C₄F₁₂P₂ (P-1) was studied in HSE06+D3(BJ) (remark: doubtful), where its mean electron mass equals 3.99 m_e. Within DFT (LDA), Hf₃ScZr₂ (P-62m) is found to have a density of states within about 0.2 eV of the Fermi level of 0.717 states/eV per atom. Within HSE12s, LaLuP₂ (P4/mmm) is found to have a lowest optical phonon at the zone centre (negative if imaginary) of 85.48 cm⁻¹. OsTeTi (F-43m) was studied in PET-OMAD-S (machine-learned potential), where its volume equals 19 Å³/atom. Mg3ZnSi4As8 (P1) was studied in DFT-HSE06 (remark: doubtful: it includes the strain energy of another functional's geometry), where its energy of mixing from MgSiAs2 and ZnSiAs2 in the Pna21 structure equals 5.810 meV/atom. Within GW (G0W0@HSE06), Al₃GaN₄ (Amm2) (uniaxial strain ∥ [100]: +2%) is found to have a computed smallest direct gap of 4.901 eV. Measurements on Al0.75Ga0.25N (alloy, wurtzite, P63mc) find a band gap of 5.25 eV (film, 300 K, deep-UV photoluminescence). TaVSiC3 (P3m1) was studied in SCAN+rVV10, where its volume equals 12 Å³/atom. Within BLYP, BaIrPdO6 (P312) (-2.4% biaxial strain in the (0001) plane) is found to have a density of states within about 0.2 eV of the Fermi level of 0.292 states/eV per atom, a spin polarisation near the Fermi level of 21.87 % and a largest spin moment on one atom of 1.337 μB.